Experiment gives unstrained NiS (R3m) a highest zone-centre phonon of 370 cm⁻¹ (Raman). According to RPBE, hexagonal NiS ((0001) plane strained biaxially by +1%) (remark: without LO-TO splitting) has an ω_max(Γ) of 281 cm⁻¹.
At the AM05 level, Ga2BN3 [R3, No. 146] shows a theoretical min. direct gap of 2.574 eV.
At the WC level, FeIrMn2 [Fm-3m, No. 225] shows an electronic DOS in a window of about ±0.2 eV centered on the Fermi energy of 0.919 states/eV per atom, an average vF of 3.079 10⁵ m/s, a near-EF spin polarization of 81.57 % and a largest atomic spin magnetic moment of 2.691 μB.
According to GGA-PBEsol, NiCu5 [C2/m, No. 12] has an electronic DOS in a window of about ±0.2 eV centered on the Fermi energy of 0.445 states/eV per atom.